Calculated properties

- LaIr2B2C (I4/mmm, No. 139): vdW-DF average DOS within approximately ±0.2 eV of the Fermi level 0.407 states/eV per atom
- RbInF2Cl2 (P4/mmm), on the lattice of CsInF2Cl2: r2SCAN optical transition energy (median) 10.88 eV
- C15 NbCr2 (Fd-3m): PBEsol incompressibility 248 GPa; vs observed: bulk modulus 229.4 GPa (experiment quoted from Chu et al. 1995)
- La2HfZrN2O4 (C2): PBEsol heat of formation -2.87 eV per atom
- Ca3MgO4 (Pmmm, No. 47): MACE-MPA-0 (machine-learned potential) heat of formation -2.96 eV per atom
- MgCd4Hg3Se8 (P3m1, No. 156): PET-MAD-S 1.6+D3(BJ) (machine-learned potential) c44 12.97 GPa, isotropic Poisson ratio (VRH) 0.362, polycrystalline longitudinal elastic wave velocity vl 3.347 km s⁻¹, vt (polycrystal) 1.557 km s⁻¹, Debye temperature from elastic constants 171.1 K
- PtBiTe (Pmn21): r2SCAN (remark: without LO-TO splitting) highest optical phonon frequency at Γ 159 1/cm
- BaHfBi2 (R-3m), -1% biaxial strain in the (0001) plane: HSE06 (remark: without LO-TO splitting) highest optical phonon frequency at Γ 130 1/cm
- Sc3Ni6Zn2In (Immm, No. 71): SevenNet-0 (machine-learned potential) Debye temperature from elastic constants 184.6 K
- Gd6As2PSb3 (C2/m): HSE12 average DOS within approximately ±0.4 eV of the Fermi level 0.086 states/eV per atom, spin polarization around the Fermi energy 34.11 %, max. atomic spin moment ms 7.069 Bohr magnetons
- Sr2PbO4 (I4/mmm, No. 139): HSE06 theoretical bandgap 2.58 eV; vs observed: Sr2PbO4 (orthorhombic Pbam): band gap 1.75 eV (powder, 300 K, UV-Vis diffuse reflectance)
- CsCl-type CsI, at 2 GPa: r2SCAN0 theoretical bandgap 5.96 eV; vs observed: CsI (B2 (CsCl-type), Pm-3m) at ambient pressure: band gap 6.3 eV
- Sr2PtAu (P4/mmm, No. 123): HSE06 c13 28.93 GPa, c33 74.18 GPa, c44 20.70 GPa, isotropic Poisson ratio (VRH) 0.294, polycrystalline longitudinal elastic wave velocity vl 2.889 km s⁻¹, vt (polycrystal) 1.559 km s⁻¹
- AuCuIn4 (I422, No. 97): PBEsol (remark: without LO-TO splitting) highest optical phonon frequency at Γ 190 1/cm
- hexagonal Pd2Ge (P-62m, No. 189): HISS average DOS within approximately ±0.4 eV of the Fermi level 0.170 states/eV per atom
- KAlS2 (R-3m): PBEsol lowest zone-centre optic mode frequency (negative when imaginary) 116.7 1/cm, mean electronic dielectric constant ε∞ 5.125, κl,avg (300 K) 5.029 W/(m·K), κL (⊥ c, 300 K) 5.779 W/(m·K), lattice thermal conductivity parallel to c (300 K) 3.529 W/(m·K), directionally averaged lattice thermal conductivity at 300 K without isotope scattering 5.066 W/(m·K)
- CsKH2S2 (Pm, No. 6): vdW-DF3-opt2 (remark: doubtful: it includes the strain energy of another functional's geometry) heat of formation -0.85 eV per atom
- Ca6Si2O (Fm-3m, No. 225): PBEsol incompressibility 47 GPa
- GeSi3 (Pmn21): PBEsol mean atomic volume 20.6 A^3/atom
- BeAg2I2Br2 (Fmm2): PET-OMAD-S (machine-learned potential) heat of formation -0.59 eV per atom
- TlInS2-II: PBEsol heat of formation -0.54 eV per atom
- SrNiCl6 (R-3m): LDA incompressibility 38 GPa
- pyrite-type GeN2 (Pa-3): PET-MAD-S 1.6 (machine-learned potential) mean atomic volume 8.6 A^3/atom
- SrCaAu2Zn (Imm2, No. 44), under uniaxial strain of -1% in the [001] direction: HSE06 theoretical bandgap 0.00 eV